Simulation summary

We ran DFT (r2SCAN) on Co4FePtNi12 [P-1] (+2% uniaxial strain along [100], other dimensions held) and found that its net spin moment is 1.09 μB per atom.

When sodium calcium iridium hydride (NaCaIrH6) [P4/nmm, no. 129] (+1.6% (001) biaxial strain, out-of-plane dimension fixed) is calculated with DD-RSH-CAM, the calculated VBM–CBM gap is 5.92 eV.

When K4HClBr2 [P2/m] is calculated with DFT (PBEsol), the E_f is -1.45 eV atom⁻¹.

When HgBeGe2P4 [I-4, no. 82] is calculated with DFT (PBEsol) (remark: doubtful), the electron effective mass m* is 0.27 m_e.

We ran Stillinger-Weber (force field) on Cd3Hg2Se2Te3 [Cm] and found that its elastic stiffness coefficient c44 is 17.95 GPa, its Poisson's ratio (Voigt–Reuss–Hill average) is 0.311, its longitudinal sound velocity v_l (polycrystalline) is 3.279 km s⁻¹, its v_t (polycrystal) is 1.717 km s⁻¹ and its Debye temperature derived from elastic moduli is 181.3 K.

When barium bismuth oxide (BaBi2O4) [R-3m, no. 166] is calculated with rev-vdW-DF2, the incompressibility is 57 GPa.

We ran DFT (r2SCAN) on ordered PbCd0.5Zn0.5Se2 [Pm, no. 6] (at a pressure of 0.5 GPa) and found that its average volume per atom is 31.0 A^3/atom.

When HgGe2SnS4 [Cmmm, no. 65] is calculated with DFT (r2SCAN), the average volume per atom is 21.3 A^3/atom.

We ran GFN1-xTB (tight binding) on niobium selenide (Nb2Se) [P4/nmm, no. 129] (remark: doubtful: it relaxed to a cell whose proportions differ from the given one's by over 8%; without LO-TO splitting) and found that its highest optical phonon frequency at Γ is 195 1/cm.

When ordered Mg0.2Zn0.8S0.2Se0.8 [R3m, no. 160] (+1.5% (10-10) biaxial strain, out-of-plane dimension fixed) is calculated with DFT (r2SCAN), the hole effective mass m_h* harmonically averaged over directions is 0.389 m_e, the strain energy per atom is 4.417 meV atom⁻¹ and the mean in-plane stress σ_∥ (positive = tensile) is 2.134 GPa.

We ran DFT (r2SCAN) on Ga3NAs2 [I-4m2, no. 119] (biaxially strained by -0.8% in the (001) plane) and found that its unit-cell parameter a is 3.725 Å, its lattice parameter c is 15.79 Å, its volumetric mass density is 5.653 g cm⁻³, its ⟨d_NN⟩ is 2.240 Å, its distance from arsenic to the closest atom in its first coordination shell is 2.383 Å and its distance from As to its farthest first-shell neighbor is 2.390 Å.

We ran DFT (r2SCAN) on cubic double perovskite barium iron molybdate (biaxially strained by -2.4% in the (110) plane) and found that its volumetric mass density is 6.816 g cm⁻³, its ⟨d_NN⟩ is 2.117 Å, its distance from molybdenum to the closest atom in its first coordination shell is 1.932 Å, its distance from Mo to its farthest first-shell neighbor is 1.950 Å and its strain perpendicular to the (110) plane is 1.756 %.

When gadolinium copper fluoride (GdCuF6) [R-3m, no. 166] (at the lattice parameters of LaCuF6) is calculated with PBEsol+DMFT, the largest persistent d-electron local moment in the paramagnet is 1.795 μB and the largest unscreened (instantaneous) d-shell local moment is 1.843 μB.

When intermetallic Hf6RhPb2 [P-62m, no. 189] is calculated with mTASK, the mean density of states in a window of roughly ±0.2 eV centred on E_F is 0.604 states/eV per atom.

When cobalt indium antimonide (Co6InSb) [P4/mmm, no. 123] is calculated with DFT (r2SCAN) (remark: doubtful), the E_f is 0.20 eV atom⁻¹.

We ran PET-OMat-S (machine-learned potential) on Nb2Mn3Al [Cmmm] (remark: without LO-TO splitting) and found that its highest optical phonon frequency at Γ is 346 1/cm.

We ran B1WC on barium manganese osmium oxide (BaMnOsO6) [P312, no. 149] (uud state) and found that its net spin moment is 0.11 μB per atom.

When intermetallic Hf2NbTl [Cmcm, no. 63] is calculated with optPBE-vdW (remark: doubtful: it includes the strain energy of another functional's geometry), the E_f is 0.07 eV atom⁻¹.

We ran MACE-MPA-0 (machine-learned potential) on ScOF [R-3m] and found that its elastic stiffness coefficient c44 is 119.7 GPa, its Poisson's ratio (Voigt–Reuss–Hill average) is 0.286, its longitudinal sound velocity v_l (polycrystalline) is 7.753 km s⁻¹, its v_t (polycrystal) is 4.247 km s⁻¹ and its Debye temperature derived from elastic moduli is 632.0 K.

When ordered Mn2FeGe0.5Si0.5 [P-4m2, no. 115] (biaxially strained by -3.6% in the (001) plane) is calculated with MACE-MPA-0 (machine-learned potential), the average volume per atom is 11.1 A^3/atom.

We ran DFT (PBEsol) on WMoP2Sb2 [Cm] (+2.4% biaxial strain in the (001) plane, other dimensions held) and found that its mean density of states in a window of roughly ±0.2 eV centred on E_F is 0.252 states/eV per atom, its strain energy per atom is 21.75 meV atom⁻¹ and its mean in-plane stress σ_∥ (positive = tensile) is 7.909 GPa.

When Y5AsSe4 [Immm, no. 71] is calculated with DFT (PBEsol), the calculated VBM–CBM gap is 0.00 eV.

We ran HISS+SOC on ordered PbS0.5Se0.5 [R3m, no. 160] and found that its calculated direct band gap is 0.988 eV. Experiment gives PbS0.5Se0.5 (alloy, Fm-3m) a band gap of 0.33 eV (300 K).

When ordered CuAl0.5Ga0.5S0.5Se1.5 [P1, no. 1] is calculated with evGW0@r2SCAN, the calculated direct band gap is 1.569 eV.

When ordered Cd0.2Hg0.6Mg0.2Se [Imm2, no. 44] is calculated with hybrid DFT (HSE06), the calculated direct band gap is 0.773 eV and the median energy of optical excitations is 4.572 eV.

We ran PET-OMat-S (machine-learned potential) on SnGaInZnN4 [Amm2, no. 38] (50% unlike-species pairs, Cm ordering) and found that its average volume per atom is 13.9 A^3/atom.

We ran DFT (r2SCAN) on PtIr3Rh4Mn4Si4 [P-43m, no. 215] and found that its net spin moment is 1.26 μB per atom.

When manganese tantalum selenide (MnTa2Se4) [C2/m, no. 12] is calculated with DFT (PBEsol), the average volume per atom is 19.2 A^3/atom.

When Mo3Se2S2Te2 [Cm, no. 8] is calculated with r2SCAN+rVV10, the hole effective mass m_h* harmonically averaged over directions is 0.994 m_e.

We ran hybrid DFT (HSE06) on ordered Ba0.5Sr0.5Se0.75Te0.25 [I4/mmm, no. 139] (at a pressure of 4 GPa) and found that its electron effective mass m* is 0.36 m_e.

When GeSiCSn [I212121, no. 24] (uniaxial strain ∥ [010]: +1%) is calculated with GW (G0W0@r2SCAN), the calculated VBM–CBM gap is 0.91 eV.

We ran PET-OMat-S (machine-learned potential) on intermetallic Nb3W2Mo3 [Immm, no. 71] and found that its G_Hill is 83.91 GPa, its VRH-averaged elastic modulus E is 224.6 GPa, its Poisson's ratio (Voigt–Reuss–Hill average) is 0.339, its longitudinal sound velocity v_l (polycrystalline) is 5.446 km s⁻¹, its v_t (polycrystal) is 2.691 km s⁻¹ and its Debye temperature derived from elastic moduli is 351.6 K.